Simulation summary

Compound	Space group	System	Method	Remark	Result	experiment
orthorhombic LaGaO3	Pnma	Al substituting for Ga, 25% Al	EV93	-	calculated widest gap near the Fermi level 4.409 eV; calculated gap between filled and empty levels 4.409 eV	undoped LaGaO3 (Pnma): band gap 4.4 eV
Ag4Mg5Pd	P4/mmm	-	DFT (PBEsol)	-	density of states within about 0.2 eV of the Fermi level 0.311 states/eV per atom	-
Al4SSe3Te2	Cm	-	B1WC	-	energy of mixing from Al2Se2Te and Al2S2Te in the I41md structure 0.639 meV/atom	-
ordered Hg0.25Zn0.75Se	Pmn21	-	hybrid DFT (HSE06)	-	calculated widest gap near the Fermi level 1.611 eV; calculated gap between filled and empty levels 1.611 eV	-
As5Sc6Se	C2/m	-	SCAN+rVV10	-	density of states within about 0.4 eV of the Fermi level 0.204 states/eV per atom	-
AlBa2O6Ru	Fm-3m	-	r2SCAN+D3(BJ)	not the ground state	volume 12 Å³ per atom	-
Au2In3P4Sb	Cm	-	TM	doubtful: it includes the strain energy of another functional's geometry	formation energy 0.1 eV per atom	-
SnAs	P63/mmc	(10-10) surface, 13.7 Å film	HISS	-	calculated band gap 0.0 eV	-
GeNbTa	Pnma	(001) surface, d_slab = 4.2 Å	DFT (PBEsol)	-	work function 4.5 eV	-
CaVB4	P6/mmm	-	hybrid DFT (HSE06)	-	calculated band gap 0.0 eV	-
Co4CuGa5	P4/mmm	(110) surface, 8.0 Å film	DFT (r2SCAN)	doubtful	spin polarisation near the Fermi level -25.76 %	-
Hf4RuZn3	P4/mmm	-	DFT (r2SCAN)	-	formation energy -0.4 eV per atom	-
AgK2LiS4Ti	P1	-	r2SCAN+rVV10	-	onset of strong absorption (10 per μm) 2.593 eV; reflectance at 589 nm 19.36 %; refractive index at 589 nm 2.522; extinction coefficient at 589 nm 0.325; refractive index at 193 nm 1.755; extinction coefficient at 193 nm 1.247	-
tetragonal MoO2	-	(101) surface, d_slab = 5.2 Å	DFT (r2SCAN)	-	mean distance to the nearest neighbour 1.871 Å; distance between the film's outermost nuclei 3.898 Å; shortest distance between two atoms 1.845 Å	-
HfMg3N6Ti2	C2/m	carbon substitutional on nitrogen (site 2 of 2), substitution level 1/18	DFT (r2SCAN)	-	calculated widest gap near the Fermi level 0.774 eV; calculated gap between filled and empty levels 0.000 eV	-
BaBiSr	P4/nmm	-	PET-OMat-S (machine-learned potential)	-	shear modulus (Hill average) 12.47 GPa; Young's modulus (Hill average) 31.32 GPa; elastic constant C11 35.01 GPa; elastic constant C12 12.06 GPa; elastic constant C13 14.02 GPa; elastic constant C33 43.14 GPa	-
trigonal BaSi2	-	scandium substitutional on barium, doped with 25% scandium	DFT (PBEsol)	-	density of states within about 0.4 eV of the Fermi level 0.340 states/eV per atom	-
Ti2VAu	P42/mmc	Mn substituting for Ti, 1 in 16	DFT (r2SCAN)	-	spin polarisation near the Fermi level 10.32 %; largest spin moment on one atom 3.248 μB	-
GeO8Zr3	I-42m	silver substitutional on germanium, substitution level 1/4	hybrid DFT (HSE06)	-	substitution energy 9.0 eV	-
ordered In0.8Ga0.2As	R3m	(11-20) surface, d_slab = 8.5 Å	DFT (r2SCAN)	-	surface energy 0.5 J/m²	-
Al2Se4Zn	I41/amd	gallium substitutional on aluminum, substitution level 1/8	DFT (r2SCAN)	-	lattice constant a 7.503 Å; lattice constant c 10.60 Å; mean distance from the doped site to its 6 nearest neighbours 2.585 Å; change in volume per atom 0.389 %	-
CeKSe4	P4/nbm	(100) surface, d_slab = 12.5 Å	hybrid DFT (HSE06)	doubtful	electron affinity 3.2 eV	-
Ba2NiN2	I4/mmm	(001) surface, 18.9 Å film	DFT (PBEsol)	-	work function 1.5 eV	-
Al8N4P2SbAs	Pm	-	DFT (r2SCAN)	-	density 3.555 g/cm³; mean distance to the nearest neighbour 2.052 Å; lattice constant a 5.919 Å; lattice constant b 3.387 Å; lattice constant c 12.53 Å; β of the conventional cell 99.52 °	-